Calculated properties

[PBE+D3] chalcopyrite silver gallium ditelluride: average volume per atom = 30.7 Å3/atom; vs measured: volume = 29.51 Å³/atom (diffraction)